Calculated properties

When HgTe (F-43m) is measured, the hole mass is 0.5 m_e. DFT (PBEsol) predicts that mercury(II) telluride (HgTe) (P3221, #154) has a harmonic average of the effective mass of holes over crystal directions of 0.944 m_0.
Experimentally, Au (Fm-3m) has a volume of 16.88 Å³/atom (293 K, diffraction). optB86b-vdW gives fcc gold an average volume per atom of 17.5 Å³ per atom.
r2SCAN meta-GGA predicts that ordered Sn0.25Ge0.375Si0.375 (Cm, #8) (uniaxially strained by +1.6% along [001], zero transverse strain) has a mean nearest-neighbour (NN) spacing of 2.485 Å, a shortest Sn–neighbor distance in the first coordination shell of 2.578 Å and a distance from tin to the furthest atom in its first coordination sphere of 2.728 Å.
vdW-DF-C09 predicts that NaLiNb2O6 (R3) (at 4 GPa) has an average volume per atom of 11.0 Å³ per atom.
DFT (PBE) gives NiCo2Si6 (I4/mmm, #139) ((110) biaxial strain, ε = -0.8%) a near-Fermi-level density of states (DOS, window half-width ≈ 0.2 eV) of 0.254 states/eV per atom, an elastic strain energy of 1.128 meV atom⁻¹ and a mean in-plane stress (negative in compression) of -1.640 GPa.
PET-MAD-S 1.6+D3(BJ) (machine-learned potential) predicts that Zn3S2Se (R3, #146) has a formation energy per atom of -0.98 eV atom⁻¹.
DFT (PBE) gives ordered KCl0.5Br0.5 (P4/mmm, #123) (at 1.5 GPa) (remark: without LO-TO splitting) a highest-frequency Γ mode without LO–TO splitting of 156 cm^-1.
Measurements on WSSe (P3m1) find an optical gap of 1.84 eV (film, 1 layer, photoluminescence band centre). rev-vdW-DF2 gives WSSe (Cm, #8) (uniaxially strained by +3% along [010], zero transverse strain) a calculated bandgap energy of 0.82 eV.
GW (G₀W₀@PBE) gives cubic elpasolite cesium sodium yttrium fluoride a calculated min. direct gap of 10.15 eV.
DFT-LDA predicts that a sheet of Sn2Ge2Se5S3 (remark: doubtful: the gap is so narrow that the bands may be inverted) has a harmonic average of the effective mass of holes over crystal directions of 0.341 m_0.
DFT (PBE) gives MgCdSSe (P3m1, #156) a cell length a of 4.227 Å, a unit-cell parameter c of 6.832 Å, a mass per unit volume of 3.891 g/cm^3, a mean nearest-neighbour (NN) spacing of 2.523 Å, a shortest Mg–neighbor distance in the first coordination shell of 2.464 Å and a distance from magnesium to the furthest atom in its first coordination sphere of 2.583 Å.
PET-OMat-S (machine-learned potential) predicts that Ga2InN2Sb (Imm2, #44) has a bulk modulus of 78 GPa.